DFT results

[r²SCAN+rVV10] Ag₃AuTe₂ (Ibam): calculated energy gap = 0.00 eV [expt.: Ag3AuTe2 (cubic petzite, I4132): band gap = 0.58 eV (powder, 300 K, UV-Vis-NIR diffuse reflectance)]
[r²SCAN+U] TlCdMoF₇ (Cmcm): mean Mo spin magnetic moment including the spin polarization it induces = 2 μB
[r2SCAN meta-GGA] lanthanum dititanate pyrochlore: B/G = 2.00, P-wave velocity V_P = 7.44 km s⁻¹, transverse sound velocity = 4.07 km s⁻¹, mean sound speed = 4.54 km s⁻¹, θ_D = 577 K, κ_L,min = 1.6 W/mK
[r²SCAN+rVV10] In2CrZr2Se6 (C2/m): elastic modulus c46 = -3.8 GPa
[r2SCAN meta-GGA] Ti₂FeCoPt₂Al₂ (P4̄m2) (remark: metallic, and in good metals electrons carry most of the heat): B/G = 2.13, P-wave velocity V_P = 5.53 km s⁻¹, transverse sound velocity = 2.97 km s⁻¹, mean sound speed = 3.32 km s⁻¹, θ_D = 410 K, κ_L,min = 1.1 W/mK
[r2SCAN meta-GGA] Sc4Co2Ir (R-3m): largest sphere-integrated spin magnetic moment = 1.03 μB
[r²SCAN+rVV10] C10H10N2NiS8 (P21/c): formation enthalpy = -0.02 eV per atom
[r²SCAN+rVV10] AlNSCl₃ (P2₁/c): m_e* at 10° from the (100) plane normal = 9.3 m_0, conduction-band effective mass at 10° from the c axis = 16 m_0, effective mass of electrons along the crystallographic b axis = 43 m_0